Computed values

Crystal	Symmetry	System	Theory	Remark	Result	experimental value
F$_{4}$MnNi	Cmmm	-	RPBE	-	magnetic moment 0.50 μB/atom	-
AlBN$_{3}$Sc	P3m1	-	r2SCAN+rVV10	doubtful	effective mass of electrons 2.24 m0	-
C$_{2}$InLu$_{6}$Zn	P4/mmm	-	GGA-PBE	-	density of electronic states g(E) within roughly 0.2 eV on either side of the Fermi level 0.692 states/eV per atom	-
ReW	Cmmm	under biaxial strain of -1% in the (100) plane	EAM (force field)	without LO-TO splitting	highest-frequency Γ mode without LO–TO splitting 226 1/cm	-
C$_{3}$Lu$_{2}$V$_{17}$	R$\bar{3}$m	-	GGA-PBE	-	unit cell dimension a 8.939 Å; c-axis length 13.42 Å	-
body-centered cubic lanthanum	-	-	r²SCAN	-	density of electronic states g(E) within roughly 0.2 eV on either side of the Fermi level 2.737 states/eV per atom; ⟨v$_{F}$⟩ 2.922 10⁵ m/s; ΔE vs. HCP 90.28 meV per atom	-
HfLiZr$_{2}$	Pmm2	at 4.5 gigapascals	GGA-PBEsol	-	density of electronic states g(E) within roughly 0.2 eV on either side of the Fermi level 1.141 states/eV per atom	-
InSbSeTe$_{2}$	R3m	under biaxial strain of -3% in the (0001) plane	PBE+D3(BJ)	-	mean atomic volume 28.3 Å^3/atom	-
CNTi$_{2}$	Pmmn	-	GFN1-xTB (tight binding)	-	mean atomic volume 9.5 Å^3/atom	-
MoO$_{9}$W$_{2}$	Cmmm	under uniaxial strain of +1.2% in the [010] direction	GGA-PBEsol	-	computed band gap E$_{g}$ 0.23 eV	-
stannous sulfate (SnSO$_{4}$)	Pnma	at 9 gigapascals	DFT-LDA	-	mean atomic volume 11.4 Å^3/atom	SnSO4 (Pnma) at ambient pressure: volume = 13.87 Å³/atom (diffraction)
Ag$_{9}$InSn$_{2}$	P$\bar{6}$m2	-	GGA-PBE	-	formation enthalpy 0.06 eV per atom	-
PtSe$_{4}$Zr	P2/m	+3.38% shear deformation between [001] and [010]	r2SCAN+rVV10	-	strain energy E$_{s}$ 2.553 meV per atom; stress in shear 1.032 GPa	-
Ga$_{2}$In$_{5}$Sb$_{7}$	R3m	-	MACE-MPA-0 (machine-learned potential)	without LO-TO splitting	highest-frequency Γ mode without LO–TO splitting 191 1/cm	-
Al$_{3}$B$_{3}$In$_{2}$N$_{8}$	Pm	-	GGA-PBEsol	-	effective mass of electrons 0.32 m0	-
Ge$_{4}$O$_{8}$SnW	P2/m	-	MACE-MPA-0 (machine-learned potential)	doubtful: it relaxed to a cell whose proportions differ from the given one's by over 8%	lowest optical phonon frequency at Γ (imaginary shown as negative) 64.77 1/cm	-
NaNbO3	R3m	+4.5% shear strain between [1-100] and [11-20]	GGA-PBEsol	-	strain energy E$_{s}$ 4.840 meV per atom; stress in shear 2.770 GPa	-
face-centered cubic palladium	-	-	GGA-PBEsol	-	mean atomic volume 14.6 Å^3/atom	volume = 14.75 Å³/atom (diffraction)
InB7N8	Cmm2	-	rev-vdW-DF2	-	formation enthalpy -0.82 eV per atom	-
Bi$_{2}$Ge$_{2}$Te$_{5}$	Cm	under biaxial strain of -1% in the (100) plane	GGA-PBE	doubtful: the gap is so narrow that the bands may be inverted	effective mass of electrons 0.17 m0	-
CP$_{2}$Sr$_{2}$Y$_{2}$	P$\bar{6}$m2	+3% [1$\bar{1}$00] uniaxial strain, lateral dimensions fixed	GGA-PBEsol	-	mean distance to the closest neighbouring atom 2.741 Å; shortest Y nearest-neighbour distance 2.416 Å; longest Y bond length in the first coordination shell 2.951 Å	-
YbMg₂SbBi	P3m1	-	SevenNet-l3i5 (machine-learned potential)	-	mean atomic volume 29.6 Å^3/atom	-
Al$_{4}$CuRu	P2$_{1}$/m	+3% [001] uniaxial strain, lateral dimensions fixed	r²SCAN	-	density of electronic states g(E) within roughly 0.4 eV on either side of the Fermi level 0.392 states/eV per atom	-
BiBr$_{2}$SbSe$_{2}$	P2$_{1}$/m	constrained to the BiSbSe$_{2}$I$_{2}$ lattice	PBE+D3(BJ)	-	mean distance to the closest neighbouring atom 2.800 Å; mean bond length between the Br site and its 2 nearest neighbours 3.013 Å	-
La2YLuO6	Pm	-2% uniaxial strain along [001]	MACE-MPA-0+D3(BJ) (machine-learned potential)	-	strain energy E$_{s}$ 1.810 meV per atom; longitudinal stress in uniaxial tension (+) or compression (−) -2.071 GPa	-
Pb2HgH6	I4/mmm	-	PET-OMAD-S (machine-learned potential)	-	formation enthalpy 0.43 eV per atom	-
rock-salt VC	Fm-3m	-	r²SCAN	without LO-TO splitting	highest-frequency Γ mode without LO–TO splitting 535 1/cm	-
w-boron nitride	P6$_{3}$mc	under uniaxial strain of +3% in the [0001] direction	r²SCAN	-	mean atomic volume 6.1 Å^3/atom	unstrained BN (F-43m): volume = 5.91 Å³/atom (diffraction)
AsCu$_{6}$O$_{8}$P	P23	-	GGA-PBEsol	-	computed band gap E$_{g}$ 0.00 eV	-
oP10-iron tetraboride	-	under biaxial strain of +1.5% in the (010) plane	GGA-PBEsol	-	density of electronic states g(E) within roughly 0.2 eV on either side of the Fermi level 0.316 states/eV per atom; strain energy E$_{s}$ 5.394 meV per atom; direction-averaged in-plane stress σ$_{ip}$ (positive for tension) 8.097 GPa	-
Al$_{2}$AsP	P$\bar{4}$m2	under uniaxial strain of +1% in the [110] direction	GW (G0W0 from PBEsol)	-	computed band gap E$_{g}$ 2.01 eV	-
Ge$_{6}$Si$_{3}$Sn$_{5}$	R3m	under biaxial strain of -0.5% in the (0001) plane	GGA-PBEsol	-	mean atomic volume 26.0 Å^3/atom	-